First-principles data

DFT (PBEsol) predicts that a (100)-oriented surface of orthorhombic ordered Mg₀.₂Cd₀.₈S₀.₂Se₀.₈ [Imm2] (4.3 Å film) has an ionisation energy of 5.80 eV.

WC gives a (100)-oriented surface of orthorhombic ordered Ge₀.₅Si₀.₅O₂ [Cmmm] (15.2 Å film) an ionisation energy of 7.93 eV.

r²SCAN+rVV10 predicts that a sheet of Zr3S4Se2 [C2/m] (2 layers) has an ionisation energy of 6.26 eV.

r2SCAN meta-GGA gives a (100)-oriented surface of tetragonal GaAl₂P₃ (gallium aluminum phosphide) [I4̄m2] (3.9 Å film) an ionisation energy of 6.15 eV.

DFT (PBEsol) predicts that a (112̄0)-oriented surface of rhombohedral BaHfO₂ (barium hafnium oxide) [R3m] (7.3 Å film) has an ionisation energy of 2.30 eV.

r2SCAN meta-GGA gives a (100)-oriented surface of rutile O₂Ti (9.2 Å film) an ionisation energy of 8.09 eV. Measurements on O2Ti (P42/mnm) find an ionisation energy of 8.2 eV ((110) face).

vdW-DF-cx gives a two-dimensional structure of AlN (aluminum nitride) an ionisation energy of 5.53 eV.

HSE06 hybrid DFT predicts that a (112̄0)-oriented surface of trigonal ordered In₀.₅Al₀.₅P₀.₅As₀.₅ [P3m1] (8.2 Å film) has an ionisation energy of 5.89 eV.